| Crystal | Symmetry | Case | measured | Theory | Remark | Result |
|---|---|---|---|---|---|---|
| W3Si4 | I4/mmm, #139 | - | - | MS0 | - | ΔHf -0.13 eV atom⁻¹ |
| Pd3Cu5 | Cmmm | - | - | SCAN+rVV10 | doubtful | D(E) averaged from about 0.2 eV below to about 0.2 eV above EF 0.414 states/eV per atom |
| ordered InAs0.8P0.2 | Imm2, #44 | - | - | HSEsol | - | electron effective mass 0.03 mₑ |
| CsLuSe2 | P63/mmc, #194 | in the CsLuS2 lattice | - | DFT-PBEsol | - | calculated band gap 1.33 eV |
| stannite Cu2CdSiTe4 | I-42m | +3% biaxial strain in the (110) plane | - | DFT-r2SCAN | without LO-TO splitting | highest optical phonon frequency at Γ 334 1/cm |
| WTiS2Se2 | R3m, #160 | - | - | r²SCAN+rVV10 | - | volume per atom 19.9 A^3/atom |
| Nb2Mo | Cmcm | - | - | MACE-MPA-0 (machine-learned potential) | - | arithmetic mean of the Voigt and Reuss shear moduli 47.00 GPa; Young's modulus (Voigt–Reuss–Hill average) 131.6 GPa; VRH Poisson's ratio 0.400; isotropic aggregate VP 5.585 km s⁻¹; transverse wave speed cT in a polycrystalline solid 2.280 km s⁻¹; Debye characteristic temperature from elastic data 297.4 K |
| VN2S6 | R3, #146 | - | - | rVV10 | - | D(E) averaged from about 0.2 eV below to about 0.2 eV above EF 0.438 states/eV per atom |
| Na2LiInBr2Cl4 | P1, #1 | - | - | r²SCAN+D3(BJ)-ATM | - | static relative permittivity 6.3 |
| 3R-InCuO2 | - | - | - | DFT-PBEsol | - | calculated band gap 0.36 eV |
| wurtzite GaP | P63mc | +1% biaxial strain in the (11-20) plane | unstrained GaP (F-43m): volume = 20.24 Å³/atom (diffraction) | DFT-PBEsol | - | volume per atom 20.4 A^3/atom |
| MgCuGa | I4mm, #107 | - | - | DFT-r2SCAN | - | volume per atom 15.6 A^3/atom |
| LaYIr4 | F-43m, #216 | - | - | DFT-PBEsol | doubtful | electrical resistivity at 300 K 76.5 micro-ohm cm |
| BiGa3S2Te4 | R3m, #160 | - | - | SG4 | - | D(E) averaged from about 0.2 eV below to about 0.2 eV above EF 0.297 states/eV per atom |
| TiTa7 | P4/mmm, #123 | in the TiMo7 lattice | - | DFT-PBEsol | without LO-TO splitting | highest optical phonon frequency at Γ 262 1/cm |
| InAl2P2As | I-4m2 | -1.5% biaxial strain in the (110) plane | - | r²SCAN+D4 | - | E(ε) − E(0) 3.883 meV per atom; average in-plane normal stress (+ tensile, − compressive) -1.845 GPa |
| GaAlPBi | Pmm2, #25 | - | - | rMGGAC | - | calculated minimum direct energy gap 0.598 eV |
| ordered BiAl0.5Ga0.5O3 | Cm, #8 | - | - | DFT-PBEsol | - | reciprocal of the direction-averaged inverse hole effective mass 0.708 mₑ; highest Γ-point phonon frequency of the simulation cell 726.0 1/cm |
| Al7NP3As3 | R3m, #160 | - | - | WC | doubtful: it includes the strain energy of another functional's geometry | ΔHf -0.51 eV atom⁻¹ |
| Sc3AsS2 | C2/m | - | - | r²SCAN+rVV10 | - | D(E) averaged from about 0.4 eV below to about 0.4 eV above EF 0.430 states/eV per atom |
| Cu2HgPbS2Se2 | Fmm2, #42 | - | - | DFT-r2SCAN | without LO-TO splitting | highest optical phonon frequency at Γ 272 1/cm |
| nickel carbide (Ni3C) | R-3c, #167 | +2% uniaxial deformation along [11-20], cell otherwise fixed | - | DFT-r2SCAN | - | lowest optical phonon frequency at Γ (imaginary shown as negative) 129.1 1/cm |
| ordered Al2Ge0.5Sn0.5O5 | Amm2, #38 | - | - | SevenNet-0+D3(BJ) (machine-learned potential) | without LO-TO splitting | highest optical phonon frequency at Γ 864 1/cm |
| Bf-titanium monoboride | - | - | - | rSCAN | - | D(E) averaged from about 0.2 eV below to about 0.2 eV above EF 0.482 states/eV per atom; Fermi velocity averaged over the Fermi surface 4.100 10⁵ m/s |
| Be4CdTe5 | I-4m2, #119 | +0.8% [001] uniaxial strain | - | DFT-HSE06 | doubtful: the k-points may have missed a band edge, or a crossing of bands | calculated band gap 2.51 eV |
| GeSi11C2 | R3m | - | - | r²SCAN+rVV10 | - | ΔHf 0.26 eV atom⁻¹ |
| MgCdHg4Te6 | P3m1, #156 | - | - | PET-OMat-S (machine-learned potential) | - | lowest optical phonon frequency at Γ (imaginary shown as negative) 15.75 1/cm |
| SiTe2F5 | C2/m, #12 | - | - | r²SCAN+D3(BJ) | - | D(E) averaged from about 0.2 eV below to about 0.2 eV above EF 0.193 states/eV per atom |
| V6NbMo | Amm2, #38 | - | - | rSCAN | - | calculated band gap 0.00 eV |
| ordered Mg0.25Hg0.75S | C2/m, #12 | - | - | DFT-PBEsol | - | lowest optical phonon frequency at Γ (imaginary shown as negative) -58.27 1/cm |
| Hf2TiCoV4Ge4 | Amm2 | at 15 GPa | - | DFT-r2SCAN | - | D(E) averaged from about 0.4 eV below to about 0.4 eV above EF 0.634 states/eV per atom |
| chalcopyrite BeGeN2 | - | - | - | DFT (LDA) | doubtful | electron effective mass 0.37 mₑ |